Computed values

* Hf₃O₈Si (No. 215): AM05 calculated lowest direct bandgap 4.320 eV
* Ca3InPd4 (Im-3m): r2SCAN meta-GGA mass per unit volume 6.840 g/cm3, ⟨d_NN⟩ 2.964 Å, a-axis lattice constant 6.846 Å, average nearest-neighbor distance around Ca (CN = 8) 2.964 Å, average nearest-neighbor distance around In (CN = 8) 2.964 Å
* AlN₄Sc₃ (No. 221), 2 GPa: HSE06 hybrid DFT calculated lowest direct bandgap 1.433 eV
* MgF2 (Pa-3), at 2 GPa: HSE06 hybrid DFT calculated band-gap energy 9.6 eV; vs experiment: MgF2 (P42/mnm) at ambient pressure: band gap = 12.4 eV (reflectance)
* AgPt₄Sr (No. 216): WC density of electronic states g(E) within roughly 0.4 eV on either side of the Fermi level 0.574 states/eV per atom
* AsCaH (No. 11): PBEsol+SOC E_f -0.7 eV/atom
* AsO₃Sc (No. 160): PET-MAD-S 1.6 (machine-learned potential) V/N 15 Å^3/atom
* MgTi₂ (No. 12): GGA-PBEsol V/N 18 Å^3/atom
* C₂NbV (No. 166): GGA-PBEsol density of electronic states g(E) within roughly 0.2 eV on either side of the Fermi level 0.432 states/eV per atom, average v_F 4.862 10⁵ m/s, unscreened plasma energy averaged over polarisation directions 5.425 eV, Drude ħω_p (ab-plane component) 5.601 eV, intraband plasma frequency ω_p (E ∥ c) 5.056 eV, (ρλ)_avg over directions 9.053 10⁻¹⁶ Ω m²
* Be₂Hg₅Te₇ (No. 160): HSE06 hybrid DFT calculated band-gap energy 0.4 eV
* BrCa₂ClH₂O₂ (No. 156): r2SCAN+SOC V/N 17 Å^3/atom
* Ba₂SrTe₃ (No. 164): HSE06 hybrid DFT calculated band-gap energy 2.3 eV